Formula & Symmetry & System & Method & Remark & Result & expt. \\
\hline
WSSe & P-6m2 & - & GGA-PBEsol & - & calculated smallest direct gap 0.980 eV & WSSe (alloy, P63/mmc): optical gap = 1.77 eV (1 layer, micro-photoluminescence peak) \\
trigonal Cd3MgCu2O6 & P31m & - & PET-OMat-S (machine-learned potential) & without LO-TO splitting & highest zone-center phonon frequency 523 cm-1 & - \\
tetragonal CsKBrI & P4mm & -2% isotropic strain within the (100) plane & PET-OMAD-S (machine-learned potential) & - & energy relative to the unstrained cell 1.849 meV/atom; mean in-plane stress, positive in tension -0.305 GPa & - \\
rhombohedral TiVO3 & R-3 & - & PET-OMat-S (machine-learned potential) & - & volume 11.0 Å³/atom & - \\
Ga3AlP4 & Cm & +3% biaxial strain in the (001) plane, other dimensions held & GGA-PBE & - & hole mass (harmonic mean over directions) 0.233 m_e; energy relative to the unstrained cell 20.42 meV/atom; mean in-plane stress, positive in tension 4.890 GPa & - \\
PtPdSi2 & Cc & +1% biaxial strain in the (010) plane & MACE-MPA-0 (machine-learned potential) & - & energy relative to the unstrained cell 2.000 meV/atom; mean in-plane stress, positive in tension 2.120 GPa & - \\
orthorhombic TiNiAl & Amm2 & +3% [010] uniaxial strain, lateral dimensions fixed & DFT-LDA & - & density of states within about 0.4 eV of the Fermi level 1.022 states/eV per atom; spin polarisation near the Fermi level 5.26 %; largest spin moment on one atom 0.370 μB; energy relative to the unstrained cell 9.637 meV/atom; uniaxial stress, positive in tension 7.776 GPa & - \\
cubic Cd2C & Fm-3m & - & r²SCAN & - & density of states within about 0.2 eV of the Fermi level 0.098 states/eV per atom; shear modulus (Hill average) 38.74 GPa; Young's modulus (Hill average) 102.6 GPa; elastic constant C11 193.6 GPa; elastic constant C12 49.11 GPa; elastic constant C44 24.85 GPa & - \\